Simulation summary

Q: What does PBEsol give for a substitutional cobalt impurity at the germanium site (CoGe) in L12 Fe3Ge (substituted fraction x = 1/8)?
A: The electronic DOS in a window of about ±0.4 eV centered on the Fermi energy is 0.855 states/eV per atom, the electron spin polarization in an energy window around E_F is -35.00 % and the largest local magnetic moment (spin contribution) is 2.248 μB.

Task: estimate the HSE06 result for Y2HfZrN4 in P2/m (remark: doubtful).
Answer: electronic DOS in a window of about ±0.4 eV centered on the Fermi energy 0.235 states/eV per atom

Q: What does LDA give for Zr3Ni4Ge2Si2 in C2/m?
A: The electronic DOS in a window of about ±0.4 eV centered on the Fermi energy is 0.419 states/eV per atom.

Q: What does LDA give for neutral chromium on the rhodium site (CrRh) (next to 2 Cr and 10 Rh) in CrRh8 in I4/mmm (27-atom supercell)?
A: The electronic DOS in a window of about ±0.4 eV centered on the Fermi energy is 1.139 states/eV per atom, the M_tot per cell is 0.003 μB and the largest local magnetic moment (spin contribution) is 0.003 μB.

Q: What does r2SCAN give for a neutral niobium monovacancy (VNb) in HfTa2NbC4 in Pmm2 (32-atom supercell) (remark: doubtful)?
A: The electronic DOS in a window of about ±0.4 eV centered on the Fermi energy is 0.251 states/eV per atom.

Q: What does HSE06 give for a neutral niobium monovacancy (v_Nb) (site 1 of 3) in NbVC in P3m1 (36-atom supercell)?
A: The electronic DOS in a window of about ±0.4 eV centered on the Fermi energy is 0.393 states/eV per atom.

Task: estimate the r2SCAN result for a substitutional niobium impurity at the aluminum site (NbAl) in C11b Cr2Al (substituted fraction x = 1/9).
Answer: electronic DOS in a window of about ±0.4 eV centered on the Fermi energy 0.700 states/eV per atom

Q: What does r2SCAN give for a substitutional calcium impurity at the titanium site (CaTi) (6-fold site) in titanium monoxide in P-62m (substituted fraction x = 1/18)?
A: The electronic DOS in a window of about ±0.4 eV centered on the Fermi energy is 0.183 states/eV per atom.

Q: What does MS1 give for Mg4MnNi7 in P2/m (dopants far apart)?
A: The electronic DOS in a window of about ±0.4 eV centered on the Fermi energy is 0.687 states/eV per atom and the largest local magnetic moment (spin contribution) is 3.538 μB.

Task: estimate the PBEsol result for manganese distannide in I4/mcm.
Answer: electronic DOS in a window of about ±0.4 eV centered on the Fermi energy 0.616 states/eV per atom, electron spin polarization in an energy window around E_F -25.14 % and largest local magnetic moment (spin contribution) 2.261 μB
As measured, it has an ordered moment of 2.33 μB (for Mn, neutron diffraction).

Task: estimate the PBEsol result for a substitutional zinc impurity at the aluminum site (ZnAl) (12-fold site) in ZrRhAl5 in P4/mmm (Zn doping level: 10%).
Answer: electronic DOS in a window of about ±0.4 eV centered on the Fermi energy 0.272 states/eV per atom

Q: What does SCAN+rVV10 give for ZrMoGe in Pnma?
A: The electronic DOS in a window of about ±0.4 eV centered on the Fermi energy is 0.437 states/eV per atom.